Calculated properties

Calculations on Al₂In₃P₅ [I-4m2] with LDA yield a computed smallest direct gap of 1.083 eV. Measurements on Al2In3P5 (alloy, P63mc) find a band gap of 2.23 eV (nanostructure, 300 K, photoluminescence).